Crystal	Symmetry	Functional	Result	experiment
CrRhAs	P-62m	GGA-PBE	largest atomic moment 2.99 μB; magnetisation 0.00 T; size of the spin polarisation at Fermi level 0.0 %; lead of parallel spins over the best other order -66 meV per magnetic atom	ordered moment 2.21 μB (for Cr, 3.5 K, neutron powder diffraction)
Ni2CoTeO6	R-3	r²SCAN	largest atomic moment 2.52 μB; magnetisation 0.00 T; lead of parallel spins over the best other order -19.2 meV per magnetic atom	-
GdTaWB6	P6mm	GGA-PBE	largest atomic moment 6.83 μB; magnetisation 0.89 T; size of the spin polarisation at Fermi level 17 %; lead of parallel spins over the best other order 0.0 meV per magnetic atom	-
TiMnFe	Cmcm	r²SCAN	largest atomic moment 2.54 μB; magnetisation 0.91 T; size of the spin polarisation at Fermi level 55 %	-